Task: estimate the r²SCAN result for the Cu1 Pt1 Sn2(10-10) surface (P-3m1).
Answer: work function Φ 4.45 eV

Task: estimate the r²SCAN+rVV10 result for Ga1 In1 Se1 Te1 (P-6m2).
Answer: B0 27 GPa

Q: What does r²SCAN+rVV10 give for Ca2 Ir1 La1 (Pnma)?
A: The modulus of rigidity (G) is 20 GPa and the Young's modulus E is 51 GPa.

Task: estimate the r²SCAN result for Ga1 N2 Sc1 (Pmc21).
Answer: volume 12.8 Å³ per atom

Q: What does r²SCAN give for the Au1 Ba3 Ir1(1 0 1) surface (P21/m)?
A: The surface energy is 0.30 J/m2.

Task: estimate the r²SCAN result for Sb2 Sr1 Zn1 (Pnma).
Answer: net magnetization 0.00 μB/atom

Q: What does r²SCAN give for the Al11 As1 N24 Sc12(1 3 -1) surface (Pm)?
A: The surface energy is 1.61 J/m2.

Task: estimate the r²SCAN result for the Cs1 Er1 Te3 Zn1(1 3 0) surface (Cmcm).
Answer: surface energy 0.27 J/m2

Task: estimate the r²SCAN result for In1 La2 Tl1 (P4/mmm).
Answer: crystal density 7.93 g cm⁻³, energy relative to the most stable decomposition products 10 meV atom⁻¹, cohesive energy 3.68 eV atom⁻¹ and DOS(EF) 0.59 per eV per atom

Task: estimate the r²SCAN result for Nb1 Ru2 Si1 (Fm-3m).
Answer: crystal density 9.44 g cm⁻³, cohesive energy 6.42 eV atom⁻¹ and DOS(EF) 0.668 per eV per atom

Q: What does GGA-PBEsol give for Co1 Hf1 P1 (Pnma)?
A: The area-weighted mean surface energy from the Wulff construction is 2.365 J/m2, the area fraction of the dominant facet family in the Wulff shape is 30 %, the flatness of the Wulff construction is 1.04, the particle elongation (Gibbs–Wulff construction) is 1.02, the sphericity (Wulff construction) is 0.95 and the formation energy at a particle size of 5 nm is -0.987 eV atom⁻¹.

Q: What does r²SCAN+rVV10 give for the (20-25) surface of Na2Pb3Br8 (R-3m)?
A: The IP is 6.36 eV.

Q: What does HSE06 with spin-orbit coupling give for Ge7 Sn1 Te8 (R3m)?
A: The HSE06 energy gap without minus with spin-orbit interaction is 0.05 eV.

Task: estimate the r²SCAN+rVV10 result for half-Heusler HfNiSn (F-43m).
Answer: crystal density 10.65 g cm⁻³, energy relative to the most stable decomposition products -194 meV atom⁻¹ and cohesive energy 5.72 eV atom⁻¹
Experimentally, it has a density of 10.5 g/cm³ (AgAsMg type, powder, X-ray density).

Task: estimate the the study of a defect (r²SCAN+rVV10, against HSE06's band edges) result for interstitial H in Ca3Ga2P4 (C2/c).
Answer: defect formation energy at mid-gap under the most favorable growth conditions 0.97 eV

Task: estimate the r²SCAN+rVV10 result for Ga1 Te2 Tl1 (I4/mcm).
Answer: volume 30.8 Å³ per atom
Experimentally, it has a volume of 30.48 Å³/atom (diffraction).